{"formula": "monoclinic B4In2PSb5", "sg": "Cm", "xc": "DFT (PBEsol)", "volume [A^3/atom]": 21.3}
{"formula": "orthorhombic LaLuSi2", "sg": "Amm2", "xc": "PET-OMat-S (machine-learned potential)", "volume [A^3/atom]": 23.2}
{"formula": "tetragonal Fe2Mn5Pd7", "sg": "P4/mmm", "xc": "PET-OMat-S (machine-learned potential)", "remark": "not the ground state", "volume [A^3/atom]": 14.9}
{"formula": "hexagonal Pt2SnY", "sg": "P63/mmc", "case": "uniaxially strained by -1.5% along [1-100]", "xc": "DFT (PBEsol)", "volume [A^3/atom]": 19.6}
{"formula": "cubic CaSiO3 perovskite", "sg": "Pm-3m", "case": "-1.5% uniaxial strain along [001]", "xc": "rigid-ion Morse (force field)", "volume [A^3/atom]": 9.6, "observed": "unstrained CaSiO3 (P-1): volume = 12.56 Å³/atom (diffraction)"}
{"formula": "tetragonal CuV7", "sg": "I4/mmm", "xc": "r2SCAN meta-GGA", "volume [A^3/atom]": 13.0}
{"formula": "monoclinic AlAs5Ga6N2", "sg": "Cm", "case": "uniaxially strained by -3.6% along [010]", "xc": "HSE06 hybrid DFT", "volume [A^3/atom]": 18.5}
{"formula": "hexagonal Au3Ni2Sr", "sg": "P6/mmm", "xc": "DFT (PBEsol)", "volume [A^3/atom]": 17.9}
{"formula": "trigonal As2BGa2N", "sg": "P3m1", "xc": "PET-OMat-S (machine-learned potential)", "volume [A^3/atom]": 16.2}
{"formula": "rhombohedral CuGaO6Si2", "sg": "R3", "case": "under biaxial strain of +2% in the (0001) plane", "xc": "SevenNet-l3i5 (machine-learned potential)", "volume [A^3/atom]": 9.3}
{"formula": "trigonal BaBi2S6", "sg": "P-31m", "xc": "r2SCAN meta-GGA", "volume [A^3/atom]": 30.2}
{"formula": "monoclinic O6TaVZn", "sg": "Cm", "xc": "DFT (PBEsol)", "volume [A^3/atom]": 11.5}